Computed values

formula & symmetry & system & functional & remark & result & experiment \\
\hline
HfGeZrTiO8 & P2 & - & DFT-PBE & doubtful & hole mass (harmonic mean over directions) 2.301 m_e & - \\
As & Cmce & sheet, 4 layers & PBE+D3(BJ) & - & density of states within about 0.2 eV of the Fermi level 0.074 states/eV per atom & - \\
Ge5Si & P2_1 & neutral germanium antisite on the silicon site, 24-atom cell & HSE03 & - & calculated widest gap near the Fermi level 0.772 eV; calculated gap between filled and empty levels 0.772 eV & - \\
Al4Se3S & P3m1 & - & r2SCAN+D4 & - & calculated widest gap near the Fermi level 1.458 eV; calculated gap between filled and empty levels 1.458 eV & - \\
CoAl (cobalt aluminide) & R-3m & neutral cobalt vacancy, 32-atom cell & DFT-PBEsol & - & density of states within about 0.4 eV of the Fermi level 0.896 states/eV per atom; spin polarisation near the Fermi level -23.55 %; largest spin moment on one atom 0.719 μB & - \\
CdTe (cadmium telluride) & - & (110) surface slab, about 9 Å thick & DFT-r2SCAN & - & ionization potential 5.52 eV & - \\
RbFe2As2 & I4/mmm & (101) slab, 3.6 Å film & DFT-PBE & - & density of states within about 0.2 eV of the Fermi level 0.655 states/eV per atom; spin polarisation near the Fermi level -72.83 %; largest spin moment on one atom 2.284 μB & - \\
PbSnS2 & Amm2 & 2D sheet, 5 layers & rVV10 & doubtful & work function 2.98 eV & Sn0.5Pb0.5S (alloy, orthorhombic layered (SnS type), Pnma): work function 4.2 eV (film, (100) face, UPS) \\
B2 RuAl & Pm-3m & (110) surface, 12.6 Å film & PW91 & doubtful: it includes the strain energy of another functional's geometry & surface energy 2.21 J/m² & - \\
LaOI (lanthanum oxyiodide) & P4/nmm & neutral hydrogen interstitial defect, 24-atom cell, from the pure elements & PW91 & doubtful: it includes the strain energy of another functional's geometry & formation energy 2.90 eV & - \\
Ni & Fm-3m & (001) surface, 10.4 Å film & DFT-PBEsol & doubtful & net magnetic moment 0.64 μB per atom & - \\
K2NaCl3 & I4/mmm & (110) slab, 9.3 Å film & DFT-PBE & - & ionization potential 6.24 eV & - \\
PtSi4 & P4/nbm & - & DFT-PBEsol & doubtful & density of states within about 0.2 eV of the Fermi level 0.294 states/eV per atom & - \\
ScInAl2N4 & P2/m & neutral indium antisite on the aluminum site (site 1 of 2), 32-atom cell & DFT-PBEsol & - & calculated widest gap near the Fermi level 1.620 eV; calculated gap between filled and empty levels 1.620 eV & - \\
delafossite copper indium oxide & R-3m & (10-10) slab, 5.8 Å film & DFT-PBE & doubtful & shortest distance between two atoms 1.761 Å & - \\
HfZr2S6 & - & neutral Zr vacancy in a sheet, 27-atom cell & DFT-PBEsol & doubtful & ionization potential 6.49 eV & - \\
HfSiTe (hafnium silicon telluride) & P4/nmm & iodine-on-tellurium substitution, 1 in 8 & rev-vdW-DF2 & - & density of states within about 0.4 eV of the Fermi level 0.242 states/eV per atom & - \\
Mo (molybdenum) & Im-3m & (111) slab, 8.1 Å film & DFT-PBEsol & - & surface energy 3.42 J/m² & Mo (bcc, Im-3m): mean surface energy 2.2 J/m² \\
AlTaO4 & P2/c & (001) surface, 9.9 Å film & HSE06@PBE & - & electron affinity 3.19 eV & - \\
BaNi2As2 & C2/m & - & DFT-PBE & - & lattice constant a 12.33 Å; lattice constant b 4.180 Å; lattice constant c 4.209 Å; density 6.564 g/cm³; mean distance to the nearest neighbour 2.568 Å; β of the conventional cell 109.4 ° & - \\
MnNiGa & P63/mmc & Cu substituting for Mn, 1 in 12 & DFT (LDA) & - & density of states within about 0.4 eV of the Fermi level 0.680 states/eV per atom; spin polarisation near the Fermi level -22.76 %; net spin moment of the cell 33.76 μB; largest spin moment on one atom 3.073 μB & - \\
In4Te2SeS & P3m1 & neutral sulfur vacancy, 32-atom cell, from the pure elements & DFT (LDA) & doubtful: it includes the strain energy of another functional's geometry & formation energy 2.90 eV & - \\
B1 silver chloride & - & (001) slab, 5.4 Å film & PET-MAD-S 1.6 (machine-learned potential) & - & surface energy 0.19 J/m² & - \\
In3GaO6 & R3 & Pb substituting for Ga, 1 in 4 & DFT-PBEsol & doubtful & net spin moment of the cell 0.218 μB; largest spin moment on one atom 0.024 μB & - \\
In5Al3Te8 & C2 & - & DFT-r2SCAN & - & mean distance from Al to its 4 nearest neighbours 2.776 Å & - \\
monoclinic zirconia & P2_1/c & - & PBE0@PBE & - & calculated widest gap near the Fermi level 6.282 eV; calculated gap between filled and empty levels 6.282 eV & band gap 5.5 eV \\
LiAgF4 & P2_1/c & - & DFT-PBEsol & - & lattice constant a 5.377 Å; lattice constant b 7.389 Å; lattice constant c 9.021 Å; density 3.945 g/cm³; mean distance to the nearest neighbour 1.913 Å; β of the conventional cell 116.3 ° & - \\
InAlAs2 & R3m & neutral aluminum antisite on the arsenic site (next to 1 Al and 3 In), 32-atom cell & RPBE & - & calculated gap between filled and empty levels 0.000 eV & - \\
Fe4Co & I4/mmm & (001) surface, 14.3 Å film & AM05 & - & work function 3.46 eV & - \\
Ga2Al4PAs5 & P3m1 & neutral As-on-Ga antisite (site 1 of 2), 36-atom cell & HSE06@PBE & - & calculated widest gap near the Fermi level 0.635 eV; calculated gap between filled and empty levels 0.635 eV & - \\
manganochromite (manganese chromite) & - & neutral manganese vacancy, 28-atom cell & DFT-PBE & - & mean outward shift of the defect site's first shell of neighbours 0.124 Å; largest shift of a host atom 0.125 Å & - \\
In2Ga3As5 & R3m & (11-20) surface, 8.2 Å film & DFT-PBEsol & - & mean distance to the nearest neighbour 2.475 Å; distance between the film's outermost nuclei 7.088 Å; shortest distance between two atoms 2.426 Å & - \\